CsRbCd₂F₆ (Fm-3m) by DFT-LDA (remark: doubtful: it includes the strain energy of another functional's geometry) -> E_mix (ref. CsCdF₃ and RbCdF₃, both Pm-3m) 1.047 meV per atom
(11-20)-oriented magnesium peroxide surface (R-3m), 4.8 Å thick film by DFT (PBEsol) -> computed band gap 2.0 eV; vs experiment: MgO2 (Pa-3): optical gap 4.41 eV (nanostructure, UV-Vis absorption)
B20 CoSi (P213), (001) surface, 8.8 Å film by DFT (PBEsol) -> E_vac − E_F 4.6 eV; vs experiment: CoSi (P213): work function 4.87 eV (polycrystal)
manganese(II) phosphide (C2/m), neutral Mn-site vacancy (VMn) (11-fold site), calculated in a cell of 30 atoms by r2SCAN+rVV10 -> DOS within ~0.4 eV of E_F 0.635 states/eV per atom, spin polarization around the Fermi energy -4.53 %, net μ_spin per cell 41.73 μB, largest atomic spin magnetic moment 3.014 μB